Simulation summary

[GFN1-xTB (tight binding)] SnSi11 (Cm), uniaxial strain ∥ [001]: -1.5%: computed minimum direct energy gap = 0.460 eV
[HSE06@PBE] wurtzite ZnTe (P63mc): computed energy gap = 1.9 eV [experiment: ZnTe (P63mc): band gap = 2.3 eV (nanostructure, micro-photoluminescence of single nanowires at room temperature)]